Compound	Space group	experiment	Functional	Formation energy from the elements [eV per atom]
monoclinic ordered CoAs₀.₅P₁.₅	P2₁	-	r2SCAN meta-GGA	-0.45
Sn2(BF4)F3	C2/c	-	r2SCAN meta-GGA	-2.71
rhombohedral Bi₂SnSe₄	R3m	-	r2SCAN+rVV10	-0.42
orthorhombic RbCaICl₂	Cmcm	-	r2SCAN meta-GGA	-2.29
base-centered orthorhombic (BCO) TiNi	-	TiNi (phase not stated): formation enthalpy = -67.8 kJ/mol, or -0.35135 eV/atom (298 K)	r2SCAN meta-GGA	-0.40
trigonal PtAu₂Te₆	P3̄1m	-	r2SCAN+rVV10	-0.18
monoclinic Rb₃GaO₃	C2/m	-	HSE06 hybrid DFT	-1.55
monoclinic NaRh₂NbO₆	C2/m	-	r2SCAN meta-GGA	-1.70
orthorhombic SiSe	Pnma	-	vdW-DF-cx	-0.17
TlAuO3	Pnma	-	r2SCAN meta-GGA	-0.46
Li8TiS6	P63cm	-	r2SCAN meta-GGA	-1.51
rhombohedral Bi₂SnTe₄	R3̄m	formation enthalpy = -170.5 kJ/mol (298 K, EMF)	vdW-DF-cx	-0.25
BaZnGeF	P4/nmm	-	r2SCAN+rVV10	-1.79
tetragonal Tl₂HgSnS₄	I4̄2m	-	r2SCAN+rVV10	-0.43
orthorhombic Cu₃TaTe₂S₂	Cmm2	-	r2SCAN meta-GGA	-0.52
monoclinic KYGeS₄	P2₁	-	r2SCAN meta-GGA	-1.46
orthorhombic SnI₂	Pmma	SnI2 (C2/m): formation enthalpy = -143.5 kJ/mol, or -0.4958 eV/atom (298 K)	optB86b-vdW	-0.50
rhombohedral LiCuGe₂Te₃	R3m	-	DFT (PBE)	-0.22
tetragonal Sr₃Cu₂O₄Br₂	I4/mmm	-	vdW-DF-cx	-1.99
hexagonal HgTaS₂	P6̄m2	-	DFT-LDA	-0.86
orthorhombic BaSr₄CaO₆	Pmmm	-	HSE06 hybrid DFT	-2.72
monoclinic Na₂S₂	P2₁/c	Na2S2 (P-62m): formation enthalpy = -397 kJ/mol (298 K)	r2SCAN meta-GGA	-0.97
fluorite-type PtAl₂	-	formation enthalpy = -252 kJ/mol (quoted from the de Boer and Pretorius compilations)	r2SCAN meta-GGA	-0.97
tetragonal CaMgPH	P4/nmm	-	r2SCAN meta-GGA	-0.90